crystal; space group; system; method; result; measured
Tl2YBiS4; P2/m, No. 10; -; HSE06; theoretical minimum direct band gap 1.836 eV; -
LiBaBiICl5; P1, No. 1; -; HSE06; theoretical minimum direct band gap 4.411 eV; -
Ag2HgSiS3Te; Cm, No. 8; under biaxial strain of +2% in the (010) plane, other dimensions fixed; r²SCAN; theoretical minimum direct band gap 0.628 eV; -
Cd2Be4Se3Te3; P3m1, No. 156; -; PBEsol; theoretical minimum direct band gap 0.515 eV; -
Ga2Al3N5; Imm2, No. 44; shear strain of +4.5% between the [001] and [100] directions; r²SCAN; theoretical minimum direct band gap 3.471 eV; Ga2Al3N5 (alloy, P63mc): band gap = 5.0 eV (film, 10 K, band-edge photoluminescence peak)
argutite (germanium dioxide); -; uniaxial strain ε = +1% along [100]; LDA; theoretical minimum direct band gap 1.541 eV; unstrained GeO2 (rutile, P42/mnm): band gap = 4.68 eV
C16H4Cl4N4; P-1, No. 2; -; CAM-B3LYP+SOC; theoretical minimum direct band gap 4.998 eV; -
high-pressure clinoenstatite (MgSiO3); C2/c; -; DD-RSH-CAM; "theoretical minimum direct band gap 9.072 eV; 50th-percentile optical transition energy 17.37 eV"; MgSiO3 (enstatite, Pbca): band gap = 8.8 eV (300 K, normal-incidence specular reflectance)